With SCAN, we obtain for Pb3Ge7 (R3m) a calculated band gap of 0.00 eV.
Calculations on tetragonal Sr₃HfTiO₇ (I4mm) with PBE0 yield a calculated band gap of 4.09 eV.
With PBE, we obtain for B1 gallium arsenide a volume of 19.7 Å³/atom. Experiment gives GaAs (F-43m) a volume of 22.59 Å³/atom (diffraction).
With MACE-MPA-0 (machine-learned potential), we obtain for hexagonal Nb₃AlC₂ (P6₃/mmc) (-1.5% uniaxial strain along [0001]) a volume of 13.6 Å³/atom.
With revPBE, we obtain for tetragonal Sr₂ScS₃F (I4mm) (remark: doubtful) a hole mass (harmonic mean over directions) of 0.635 m_e.
Calculations on GeBi2Sb2Te7 (P-3m1) (+3% uniaxial strain along [11-20], other dimensions held) with rev-vdW-DF2 yield an energy relative to the unstrained cell of 6.210 meV/atom and a uniaxial stress, positive in tension of 2.113 GPa.
Calculations on rhombohedral BAlSb₂ (R3m) with PBEsol yield a density of 4.981 g/cm³, a mean distance to the nearest neighbour of 2.386 Å, a lattice constant a of 4.001 Å, a lattice constant c of 20.30 Å and a mean distance from the B site to its 4 nearest neighbours of 2.379 Å.
With MACE-MPA-0 (machine-learned potential), we obtain for trigonal Ti₂TaWN₄ (P3m1) (-3% biaxial strain in the (0001) plane) an energy relative to the unstrained cell of 44.17 meV/atom and a mean in-plane stress, positive in tension of -25.04 GPa.
With MACE-MPA-0 (machine-learned potential), we obtain for rhombohedral TaNbV₃Mn (R3m) a lowest optical phonon at the zone centre (negative if imaginary) of 140.5 cm⁻¹.
With MACE-MPA-0 (machine-learned potential), we obtain for tetragonal Ga₂NP (P4̄m2) a lowest optical phonon at the zone centre (negative if imaginary) of 108.4 cm⁻¹.
Calculations on rhombohedral Be₃Cd₂Zn₂S₇ (R3m) (on the lattice of Be3Cd2Zn2Se7) with PBEsol yield a hole mass (harmonic mean over directions) of 0.625 m_e.
With mBJ, we obtain for monoclinic ordered Ge₀.₅Si₂.₅N₄ (Pm) (+1% biaxial strain in the (001) plane) a calculated smallest direct gap of 5.492 eV.